| Compound | Space group | System | Method | Remark | Highest spin moment of any atom [μ_B] | expt. |
|---|---|---|---|---|---|---|
| double perovskite Sr2CuWO6 | - | - | vdW-DF-cx | - | 0.000 | ordered moment = 0.57 μB (for Cu, at 3 K, by neutron diffraction, on a powder) |
| CrN | I4/mmm | - | HSEsol | - | 2.383 | CrN (phase not stated): ordered moment = 2.36 μB (for Cr, 4.2 K, low-temperature distorted phase, neutron diffraction) |
| intermetallic FeCo7 | P-6m2 | - | DFT-PBEsol | - | 2.398 | - |
| cesium chromium sulfide (CsCrS2) | R-3m | - | DFT-PBE | - | 2.797 | - |
| FeSi-type RuSi | P213 | Si_Ru⁰, supercell of 32 atoms | DFT-r2SCAN | - | 0.001 | - |
| Sr3CuFe2O6 | P4/mmm | - | DFT-HSE06 | - | 3.321 | - |
| Ag2Cr3Se5STe | P31m | - | DFT-PBEsol | - | 0.592 | - |
| Cd1 O4 Si1 Zn1 | I212121 | Al_Si, on 1 of 4 sublattice sites | TPSS | - | 0.158 | - |
| Sr2NI | R-3m | C substituting for N, 1 in 7 | DFT-PBEsol | - | 0.314 | - |
| manganese bismuth telluride (MnBi2Te4) | R-3m | isolated sheet, 2 layers thick | DFT-r2SCAN | - | 4.342 | - |
| calcium chromium fluoride (CaCrF4) | I4/mcm | - | DFT-r2SCAN | - | 3.744 | - |
| olivine-type LiFeAsO4 | - | - | DFT-HSE06 | not the ground state | 3.705 | - |
| rubidium sodium cobalt fluoride (Rb2NaCoF6) | Fm-3m | - | revPBE | - | 3.117 | - |
| WMoO6 | P4/n | neutral Mo vacancy, 32-atom cell | DFT-r2SCAN | doubtful | 1.430 | - |
| scandium indium aluminum nitride (Sc3InAlN5) | R3m | Hg_Al, on 1 of 4 sublattice sites | DFT-r2SCAN | - | 0.121 | - |
| MgFeF4 | - | (100) film, about 10 Å thick ({110} on the underlying tetragonal axes), with Cl for the outermost F | DFT-PBEsol | - | 3.461 | - |